Computed values

Q: What does PBE give for ScAlO3 (space group I4/mcm)?
A: The atomic volume is 9.6 Å³/atom.
Experimentally, ScAlO3 (Pnma) has a volume of 9.30 Å³/atom (293 K, diffraction).

Q: What does MACE-MPA-0 (machine-learned potential) give for intermetallic WFe2Al (space group Fm-3m) (remark: not the ground state)?
A: The atomic volume is 12.4 Å³/atom.

Task: estimate the PBEsol result for Rb2MnTe2 (rubidium manganese telluride) (space group Ibam).
Answer: atomic volume 37.6 Å³/atom
Experimentally, it has a volume of 39.08 Å³/atom (diffraction).

Q: What does SevenNet-0 (machine-learned potential) give for TiSi5N8 (space group Pm)?
A: The atomic volume is 11.2 Å³/atom.